Compound; Space group; System; Theory; Remark; Result; observed
K₂UO₄; I4/mmm, #139; -; AK13; -; "mean electronic dielectric constant ε∞ 3.509; directionally averaged long-wavelength refractive index 1.873; refractive index difference ne − no -0.309"; -
CH₈AsN₃O₄; P2₁/c, #14; 8 GPa; r²SCAN+D3(BJ)-ATM; -; volume per atom 7.3 Å³ per atom; CH8AsN3O4 (P21/c) at ambient pressure: volume = 9.58 Å³/atom (295 K, diffraction)
Pd₃SeS₅; R3, #146; biaxially strained by -1% in the (0001) plane; r²SCAN+D3(BJ); -; "lattice constant a 6.147 Å; c-axis length 14.67 Å; density 5.795 g cm⁻³; average nearest-neighbour interatomic distance 2.397 Å; shortest Se–X distance (X in the first shell) 2.485 Å; maximum distance from Se to its first-shell neighbors 2.485 Å"; -
WNi₇; Fm3̄m, #225; -; SevenNet-l3i5 (machine-learned potential); -; "Voigt–Reuss–Hill shear modulus 85.05 GPa; polycrystalline Young's modulus (Hill) 226.8 GPa; elastic stiffness coefficient c11 287.2 GPa; elastic stiffness coefficient c12 197.3 GPa; elastic stiffness coefficient c44 130.1 GPa; Hill-averaged Poisson ratio 0.334"; -
MoRh3Co2; P-6m2; -; PBEsol; -; magnetization M 0.69 μ_B/atom; -
V2MoO8; C2/m; at 6 GPa; HSE06; -; calculated bandgap 0.90 eV; -
NiCdC6N6; Fm-3m; -; PBEsol; -; Hill-averaged Poisson ratio 0.393; -
Hf₃Rh₄Ni; P4/mmm, #123; -; PET-OMat-S (machine-learned potential); -; "Voigt–Reuss–Hill shear modulus 50.50 GPa; polycrystalline Young's modulus (Hill) 138.5 GPa; elastic stiffness coefficient c11 247.9 GPa; elastic stiffness coefficient c12 116.7 GPa; elastic stiffness coefficient c13 167.9 GPa; elastic stiffness coefficient c33 209.4 GPa"; -
NbMo₃S₈; Imm2, #44; -; HSE06+D3(BJ); -; N(E) within ~0.4 eV of EF 0.199 states/eV per atom; -
Fe₅Ni₂; C2/m, #12; -; PBEsol; -; calculated bandgap 0.00 eV; -
Pb₂CoNbO₆; Fm3̄m, #225; -; M06-SX; -; calculated smallest direct gap 3.355 eV; -
BaZn₂O₃; Immm, #71; -; PBEsol; -; "density 6.663 g cm⁻³; average nearest-neighbour interatomic distance 2.127 Å; lattice constant a 3.495 Å; b lattice parameter 4.309 Å; c-axis length 10.46 Å; mean Ba-site bond distance (CN = 8) 2.798 Å"; -
Co₆Sn₅Al; Cmmm, #65; biaxially strained by +2.4% in the (010) plane; r2SCAN; -; magnetization M 0.45 μ_B/atom; -
LaInS₂; R3̄m, #166; -; r²SCANh; -; calculated smallest direct gap 2.869 eV; -
Al₂IrCrO₈; Cmmm, #65; same cell size and shape as Sc₂IrCrO₈; r2SCAN; -; magnetization M 0.25 μ_B/atom; -
ordered Cd₀.₄Hg₀.₆S₀.₆Se₀.₄; R3̄m, #166; -; r2SCAN; -; "density 8.178 g cm⁻³; average nearest-neighbour interatomic distance 2.774 Å; lattice constant a 3.954 Å; c-axis length 48.63 Å; mean Hg-site bond distance (CN = 6) 2.810 Å"; -
Co₄Pt₃Mn₂; C2/m, #12; biaxially strained by -1.2% in the (001) plane; PBEsol; -; calculated bandgap 0.00 eV; -
SO₂Cl₂; Fdd2, #43; 1 GPa; r²SCAN+D3(BJ); doubtful: it relaxed to a cell whose proportions differ from the given one's by over 8%; average electron effective mass 1.22 m_e; -
ordered InP₀.₂₅As₀.₂₅Sb₀.₅; C2, #5; -; PBEsol; -; volume per atom 30.5 Å³ per atom; -
SrSi₄O₉; C2, #5; -; r²SCAN+rVV10; -; calculated smallest direct gap 5.370 eV; -
Pt3O8; R-3; -; MACE-MPA-0 (machine-learned potential); -; volume per atom 11.1 Å³ per atom; -
MnN; I4/mmm, #139; biaxially strained by -1% in the (100) plane; LDA; -; "N(E) within ~0.4 eV of EF 0.772 states/eV per atom; largest atomic spin magnetic moment 2.562 μ_B"; unstrained MnN (theta-MnN, tetragonally distorted NaCl type, I4/mmm): ordered moment = 3.3 μB (for Mn, 300 K, neutron powder diffraction)
CCl₃F₃Si; C2/m, #12; ε_[100] = +1.6%, uniaxial; r²SCAN+D3(BJ); -; calculated smallest direct gap 6.851 eV; -
MnCoGe; P6̄2m, #189; -; r2SCAN; doubtful: it relaxed to a cell whose proportions differ from the given one's by over 8%; bulk modulus B0 140 GPa; -